Simulation summary

Experimentally, Ge2Sb2Te5 (trigonal, P-3m1) has a density of 6.35 g/cm³ (single crystal, X-ray density).
Task: estimate the PBE result for Ge₂Sb₂Te₅ (Cm).
Answer: lattice constant a 13.69 Å, lattice constant b 6.121 Å, lattice constant c 9.637 Å, density 5.874 g/cm³, mean distance to the nearest neighbour 2.851 Å and β of the conventional cell 134.0 °

Q: What does PBE give for Na₆SbBi (P6̄m2)?
A: The lattice constant a is 5.425 Å, the lattice constant c is 9.649 Å, the density is 3.164 g/cm³, the mean distance to the nearest neighbour is 3.157 Å and the shortest distance between two atoms is 3.132 Å.

Q: What does PBEsol give for Cd₅HgSe₅Te (P3m1)?
A: The lattice constant a is 4.348 Å and the lattice constant c is 21.36 Å.

In the lab, NbS2 (P63/mmc) shows a = 3.31, c = 11.89 Å (2H) and a density of 4.41 g/cm³ (hexagonal).
Q: What does PBE+D3(BJ) give for NbS₂ (P6₃/mmc)?
A: The lattice constant a is 3.304 Å, the lattice constant c is 11.52 Å, the density is 4.787 g/cm³, the mean distance to the nearest neighbour is 2.466 Å and the mean spacing of the layers is 5.761 Å.

In experiments on Au (Fm-3m), a = 4.079 Å (fcc, 298 K, X-ray diffraction) and the density is 19.3 g/cm³ (native gold).
Task: estimate the PBE result for Au.
Answer: lattice constant a 4.174 Å, density 17.99 g/cm³, mean distance to the nearest neighbour 2.952 Å and mean distance from Au to its 12 nearest neighbours 2.952 Å

Q: What does PBEsol give for a N_O center (site 1 of 3) in HfSi₃O₈ (C2/m) (6.25% N)?
A: The lattice constant a is 8.586 Å, the lattice constant b is 5.759 Å, the lattice constant c is 4.358 Å, the mean distance from the doped site to its 3 nearest neighbours is 1.901 Å and the change in volume per atom is 0.578 %.

Task: estimate the PBE result for an O_N center (next to 4 Hf, 1 Ti and 1 Zr) in Hf₂ZrTi₂N₅ (I4/mmm) (10% O).
Answer: lattice constant a 3.148 Å, lattice constant c 22.30 Å, mean distance from the doped site to its 6 nearest neighbours 2.266 Å and change in volume per atom -0.009 %

As measured, KF (Fm-3m) has a = 5.34 Å (298 K, x-ray diffraction) and a density of 2.48 g/cm³ (cubic, 298 K).
Q: What does PBE give for B1 KF?
A: The lattice constant a is 5.413 Å, the density is 2.433 g/cm³, the mean distance to the nearest neighbour is 2.707 Å and the shortest distance between two atoms is 2.707 Å.

Task: estimate the r²SCAN result for a Te_P center in Na₃AlP₂ (Ibam) (6.25% Te).
Answer: lattice constant a 6.831 Å, lattice constant b 13.26 Å, lattice constant c 6.038 Å, mean distance from the doped site to its 2 nearest neighbours 2.844 Å and change in volume per atom 2.910 %

Q: What does PBEsol give for In3GaTe4 (I-42m)?
A: The lattice constant a is 8.293 Å, the lattice constant c is 6.880 Å, the density is 6.489 g/cm³, the mean distance to the nearest neighbour is 2.880 Å and the shortest distance between two atoms is 2.671 Å.

Task: estimate the PBE result for Zn substituting for Cu in BaCuP (P63/mmc) (25% Zn).
Answer: lattice constant a 4.205 Å, lattice constant c 9.494 Å, mean distance from the doped site to its 3 nearest neighbours 2.428 Å and change in volume per atom 1.565 %

Experiment gives CsCaCl3 (Pm-3m) a = 5.399 Å (cubic perovskite, 260 K, neutron powder diffraction).
Task: estimate the LDA result for cubic perovskite CsCaCl₃ (Pm3̄m).
Answer: lattice constant a 5.244 Å

When Sr (P63/mmc) is measured, a = 4.32, c = 7.06 Å (β, hcp) and the density is 2.55 g/cm³ (hcp, 521 K, X-ray).
Task: estimate the r²SCAN result for hcp Sr (P6₃/mmc).
Answer: lattice constant a 4.287 Å, lattice constant c 7.168 Å, density 2.551 g/cm³, mean distance to the nearest neighbour 4.287 Å and mean distance from Sr to its 12 nearest neighbours 4.321 Å

Task: estimate the PBEsol result for Mg₃CdZn₂O₆ (P1).
Answer: lattice constant a 3.309 Å, lattice constant b 5.254 Å, lattice constant c 8.797 Å, density 4.555 g/cm³, mean distance to the nearest neighbour 1.985 Å and mean distance from Cd to its 4 nearest neighbours 2.177 Å

Task: estimate the PBEsol result for Cs₂AuCuO₂ (C2/m).
Answer: lattice constant a 10.61 Å, lattice constant b 5.820 Å and lattice constant c 5.345 Å

Q: What does PBE give for Mn substituting for Si in diamond cubic Si (Fd-3m) (1 in 54)?
A: The lattice constant a is 5.478 Å, the mean distance from the doped site to its 4 nearest neighbours is 2.392 Å and the change in volume per atom is 0.090 %.

Q: What does LDA give for RbLiO (P6₃/mmc)?
A: The lattice constant a is 3.411 Å, the lattice constant c is 8.526 Å, the density is 4.191 g/cm³, the mean distance to the nearest neighbour is 2.280 Å and the shortest distance between two atoms is 1.969 Å.

In experiments on AgCl (Fm-3m), the density is 5.578 g/cm³.
Q: What does r²SCAN give for zinc-blende AgCl?
A: The lattice constant a is 5.988 Å, the density is 4.435 g/cm³, the mean distance to the nearest neighbour is 2.593 Å and the mean distance from Cl to its 4 nearest neighbours is 2.593 Å.

Q: What does PBE+D3(BJ) give for a vanadium atom occupying a molybdenum lattice site (next to 6 S) in ordered MoS₁.₅Se₀.₅ (R3m) (1 in 8)?
A: The lattice constant a is 3.192 Å, the lattice constant c is 35.65 Å, the mean distance from the doped site to its 6 nearest neighbours is 2.352 Å and the change in volume per atom is -1.630 %.

Q: What does PBEsol give for GeSi₁₃ (Cm)?
A: The lattice constant a is 12.78 Å, the lattice constant b is 3.856 Å and the lattice constant c is 11.56 Å.

Q: What does r²SCAN give for Tl substituting for Zn (site 1 of 3) in Zn3InAlO6 (R3m) (1 in 12)?
A: The lattice constant a is 3.273 Å, the lattice constant c is 41.70 Å, the mean distance from the doped site to its 4 nearest neighbours is 2.208 Å and the change in volume per atom is 2.517 %.

Q: What does PBEsol give for Cd₃Al₂SnO₈ (Cm)?
A: The lattice constant a is 18.06 Å, the lattice constant b is 3.288 Å and the lattice constant c is 5.819 Å.

Q: What does PBE+D3(BJ) give for a Sb_Te center (site 2 of 2) in Mo₂SSeTe₂ (P3m1) (12.5% Sb)?
A: The lattice constant a is 3.318 Å, the lattice constant c is 13.16 Å, the mean distance from the doped site to its 3 nearest neighbours is 2.775 Å and the change in volume per atom is -0.828 %.

Q: What does PBE give for RuCo2NiSi8 (P2/m)?
A: The lattice constant a is 6.701 Å, the lattice constant b is 3.831 Å, the lattice constant c is 6.715 Å, the density is 5.147 g/cm³, the mean distance to the nearest neighbour is 2.327 Å and the β of the conventional cell is 109.9 °.